Calculated properties

When alpha-Bi₂SeO₅ (+1.6% isotropic strain within the (100) plane) is calculated with PET-OMat-S+D3(BJ) (machine-learned potential), the min. optical phonon freq. at Γ (imag. as negative) is -36.55 cm^-1. When Cd₄SnS₄Te in R3m is calculated with PBEsol, the mean atomic volume is 21.7 A^3/atom. We ran r²SCAN on SrAl₂O₄ in Ama2 and found that its ⟨ε_∞⟩ is 2.753 and its long-wavelength index of refraction (isotropic average) is 1.659. Experiment gives SrAl2O4 (P21) a refractive index of 1.649 (at 589 nm, least principal value). We ran PET-MAD-S 1.6 (machine-learned potential) on HfNb₂N₃ in P6̄m2 and found that its modulus of rigidity (Hill average) is 182.2 GPa, its Hill-averaged Young's modulus is 438.9 GPa, its elastic stiffness constant C11 is 498.4 GPa, its elastic stiffness constant C12 is 158.9 GPa, its elastic stiffness constant C13 is 84.81 GPa and its elastic stiffness constant C33 is 570.3 GPa. When PdAuIn₂ in P3̄m1 is calculated with LDA, the N(E) within ~0.4 eV of E_F is 0.385 states/eV per atom. When Au₆Cu in P4/mmm is calculated with r²SCAN, the E_form is 0.04 eV per atom. We ran HISS on ordered SrZn₀.₅Cd₁.₅SnSi in C2 and found that its mean atomic volume is 24.4 A^3/atom. When perovskite BiInO₃ in Pna2₁ (+0.5% isotropic strain within the (010) plane) is calculated with PBEsol, the mean atomic volume is 14.1 A^3/atom. In experiments on unstrained BiInO3 (Pna21), the volume is 13.99 Å³/atom (diffraction). We ran PET-OMat-S (machine-learned potential) on In3Ga in I4/mmm and found that its E_form is 0.01 eV per atom. When TiV₂ in I4/mmm is calculated with r2SCAN+SOC, the mean atomic volume is 14.6 A^3/atom. We ran r²SCAN on TaV2N3 in P4/mmm (on the lattice of TaNb2N3) and found that its net spin moment is 0.28 μ_B/atom. When Fr2MgTe2 in Ibam is calculated with PET-MAD-S 1.6 (machine-learned potential), the incompressibility is 13 GPa.